DFT results

We ran AM05 on HfSi2 (space group Fm-3m) and found that its ΔHf is 0.2 eV atom⁻¹.
We ran PBEsol on In4GaNAs4 (space group I-4m2) and found that its calculated bandgap is 0.0 eV.
We ran LDA on GeSiBi2Cl2 (space group Pmm2) (remark: doubtful) and found that its average DOS within approximately ±0.2 eV of the Fermi level is 0.332 states/eV per atom.
We ran r2SCAN+D3(BJ) on In3GaSe4 (space group P3m1) (-0.5% uniaxial strain along [0001]) and found that its harmonic average of the effective mass of holes over crystal directions is 0.202 m_0.
When CaSn2O5 (space group Cmcm) is calculated with mBJ, the calculated bandgap is 3.4 eV.
We ran r²SCAN on CdMgO2 (space group R-3m) and found that its ΔHf is -2.1 eV atom⁻¹.
We ran PBE on ordered Cd0.4Zn0.6S (space group R3m) (under biaxial strain of +2.4% in the (0001) plane) and found that its average electron effective mass is 0.14 m_0.
We ran PET-OMat-S (machine-learned potential) on IrAl5 (space group R-3c) (under biaxial strain of +0.8% in the (0001) plane) and found that its volume per atom is 15 A^3/atom.
When Cr2FeRuN (space group P4/mmm) (pressurized to 3 GPa) is calculated with PBE, the average DOS within approximately ±0.2 eV of the Fermi level is 1.246 states/eV per atom.
When MgLiSn (space group F-43m) is calculated with PBE, the volume per atom is 22 A^3/atom.
We ran PBE on PbGe3 (space group P6_3mc) (constrained to the SnGe3 lattice) and found that its average DOS within approximately ±0.2 eV of the Fermi level is 0.153 states/eV per atom.
When ordered AlP0.5Sb0.5 (space group P3m1) is calculated with PBE+D3(BJ), the calculated Eg^dir is 0.333 eV.
We ran PBEsol on In3P2As (space group I-4m2) and found that its volume per atom is 26 A^3/atom.
We ran PBE+D3(BJ) on Cd2AsBr (space group R3m) and found that its lattice parameter along the a axis is 4.472 Å, its lattice parameter c is 21.34 Å, its density is 5.116 g/cm^3 and its ⟨dNN⟩ is 2.639 Å.
When pyrochlore Cd2Ta2O7 (under biaxial strain of +4.5% in the (110) plane) is calculated with PBEsol (remark: doubtful), the harmonic average of the effective mass of holes over crystal directions is 1.095 m_0.
We ran WC on ordered In0.5Ga0.5N (space group P-4m2) (remark: doubtful: the gap is so narrow that the bands may be crossed or inverted) and found that its calculated bandgap is 0.1 eV. Experiment gives In0.5Ga0.5N (alloy, wurtzite, P63mc) a band gap of 1.75 eV (film, 295 K, optical absorption).
When Ga6Al2NP7 (space group Pm) (under biaxial strain of -0.8% in the (100) plane) is calculated with HSE06@PBE, the calculated bandgap is 1.4 eV.
We ran PBE on HfFeGe (space group P-62m) and found that its average DOS within approximately ±0.2 eV of the Fermi level is 0.570 states/eV per atom.
When a sheet of MoO3 (+1.6% biaxial strain in its plane) is calculated with PET-OMAD-S (machine-learned potential), the E_strain is 4.211 meV atom⁻¹ and the average in-plane stress (tensile positive) is 2.248 N/m.
We ran PBEsol on LaYO3 (space group R-3c) (at 3 GPa) and found that its lattice parameter along the a axis is 5.989 Å, its lattice parameter c is 14.27 Å, its density is 6.198 g/cm^3, its ⟨dNN⟩ is 2.229 Å and its average Y-site bond length (6 nearest neighbors) is 2.214 Å.
When CrAl2N3 (space group Pmmn) is calculated with PBE (remark: not the ground state; doubtful), the average DOS within approximately ±0.4 eV of the Fermi level is 0.196 states/eV per atom and the near-EF spin polarization is 46.23 %.
We ran PET-OMat-S+D3(BJ) (machine-learned potential) on Pd3Nb2S8 (space group Pbam) and found that its minimum optical phonon frequency ω_min at the Γ point (imaginary modes negative) is 33.90 cm⁻¹.
When wurtzite HgTe (space group P6_3mc) (under biaxial strain of -1.2% in the (11-20) plane) is calculated with PBE, the calculated bandgap is 0.0 eV. When unstrained HgTe (F-43m) is measured, the band gap is 0 eV (a semimetal, at an unstated temperature).
When NaSr2SiI (space group P4mm) (+1% uniaxial strain along [001]) is calculated with PBEsol, the calculated bandgap is 0.0 eV.